DFT results

PBE+D3(BJ) gives GeSc2Se2Te2 (R3m, rhombohedral) (pressure: 1 GPa) a D(E) averaged from about 0.2 eV below to about 0.2 eV above E_F of 0.818 states/eV per atom.
WC gives AlSn (P-6m2, hexagonal) (under uniaxial strain of -4.5% in the [0001] direction, other dimensions fixed) a calculated energy gap of 0.00 eV.
HSE06@PBE gives SnGeSiN4 (Pm) a calculated direct band gap of 2.859 eV.
GGA-PBEsol predicts that Co2PtNi2 (R3m) (+2.4% biaxial strain in the (0001) plane, other dimensions held) has a D(E) averaged from about 0.2 eV below to about 0.2 eV above E_F of 1.299 states/eV per atom, a spin polarisation near the Fermi level of -74.08 %, a maximum atom-resolved spin moment of 1.804 Bohr magnetons and an average in-plane stress (σ_xx + σ_yy)/2 (tensile > 0) of 12.25 GPa.
r²SCAN predicts that Al2Co2O9Y2 (Pbam, orthorhombic) has a calculated E_CBM − E_VBM over the mesh k-points only (may exceed the true E_g, taken as 0 if below 0.1 eV) of 0.76 eV.
MACE-MPA-0 (machine-learned potential) predicts that NaCl-type barium sulfide has a polycrystalline longitudinal sound velocity of 4.335 km s⁻¹, a polycrystalline shear wave velocity of 2.478 km s⁻¹ and a Debye temperature from elastic wave velocities of 253.6 K.
PET-MAD-S 1.6 (machine-learned potential) predicts that Cd2Zn3S4Se (R3m) has a mean atomic volume of 22.4 Å^3/atom.
r²SCAN gives AgInO6V2 (Cmcm, orthorhombic) a total magnetic moment per atom of 0.00 μB per atom.
r²SCAN+D3(BJ)-ATM predicts that H6Li2O10SSe (P1, triclinic) (+1.6% equibiaxial strain in (010)) (remark: doubtful: this method may have relaxed the cell to another structure than the given one) has a harmonic mean of the directional hole effective masses of 4.381 m0, a ΔE vs. the undeformed cell of 0.986 meV per atom and an average in-plane stress (σ_xx + σ_yy)/2 (tensile > 0) of 1.030 GPa.
TPSS gives Ge2HfTiO6 (Fm-3m) a mean atomic volume of 12.5 Å^3/atom.
PET-MAD-S 1.6 (machine-learned potential) predicts that InTaO4 (Cmmm) (+2% biaxial strain in the (100) plane, other dimensions held) has a ΔE vs. the undeformed cell of 14.35 meV per atom and an average in-plane stress (σ_xx + σ_yy)/2 (tensile > 0) of 8.819 GPa.
GGA-PBEsol predicts that yttrium tantalate (YTaO4) (P-4m2, tetragonal) has a calculated direct band gap of 2.786 eV. In the lab, YTaO4 (C2/c) shows a band gap of 5.0 eV (transmittance).
rev-vdW-DF2 gives MoNbS2Se2 (P-6m2, hexagonal) (+3% biaxial (0001) strain at constant perpendicular cell length) a D(E) averaged from about 0.2 eV below to about 0.2 eV above E_F of 0.537 states/eV per atom, a ΔE vs. the undeformed cell of 22.91 meV per atom and an average in-plane stress (σ_xx + σ_yy)/2 (tensile > 0) of 6.027 GPa.
r²SCAN predicts that GaInO3 (C2/m, monoclinic) has an enthalpy of formation of -1.89 eV atom⁻¹.
MACE-MPA-0 (machine-learned potential) predicts that CrN2Nb (P4/mmm, tetragonal) (uniaxially strained by +0.8% along [001]) has a ΔE vs. the undeformed cell of 0.769 meV per atom and a stress along the uniaxial loading direction (positive for tension) of 3.018 GPa.
GGA-PBEsol predicts that ordered Cd0.5Zn0.5S0.5Se0.5 (P3m1, trigonal) (uniaxially strained by +3.6% along [0001]) has a mean atomic volume of 23.7 Å^3/atom.